At the SCAN+rVV10 level, a sheet of HfZrS4 [C2/c] (2 layers) shows a calculated minimum direct band gap of 1.473 eV. According to HSE03, the (110) surface of cubic Tl2PdF6 [Fm-3m] (slab thickness = 9.0 Å) has a calculated minimum direct band gap of 3.498 eV. According to PBEsol, orthorhombic ZnBaOS [Pca2_1] has a calculated minimum direct band gap of 1.796 eV. At the HSE06 level, tetragonal GaZn2AgS4 [I-42m] shows a calculated minimum direct band gap of 2.656 eV. According to HSE06, the (010) surface of monoclinic SnCuSbSe3 [P2_1/m] (slab thickness = 4.0 Å) has a calculated minimum direct band gap of 1.620 eV. At the TPSS level, anti-CdCl2-type Cs2O shows a calculated minimum direct band gap of 1.743 eV. Measurements on Cs2O (R-3m) find a smallest direct gap of 2.2 eV (powder, 4.2 K, optical absorption). At the HISS level, the (010) surface of orthorhombic CdTlBr3 [Pnma] (slab thickness = 6.1 Å) shows a calculated minimum direct band gap of 4.760 eV. At the HSE06 level, the (11-20) surface of rhombohedral YbCsS2 [R-3m] (slab thickness = 5.9 Å) (remark: 4f levels left out) shows a calculated minimum direct band gap of 2.776 eV. At the HSE06 level, the (100) surface of orthorhombic PtK2Sb2 [Cmcm] (slab thickness = 6.9 Å) (remark: doubtful: the cells may differ in a second way, such as a distortion that only some of them made, so their differences needn't come from the stated change) shows a calculated minimum direct band gap of 1.561 eV. According to r2SCAN, the (11-20) surface of rhombohedral Zn3HgCdTe5 [R3m] (slab thickness = 8.8 Å) has a calculated minimum direct band gap of 1.717 eV. According to sX-LDA, the (100) surface of tetragonal Al2CaTe4 [I422] (slab thickness = 12.0 Å) has a calculated minimum direct band gap of 2.046 eV. According to N12-SX, the (110) surface of CsAlSe2 [Ama2] (8.3 Å film) has a calculated minimum direct band gap of 3.318 eV.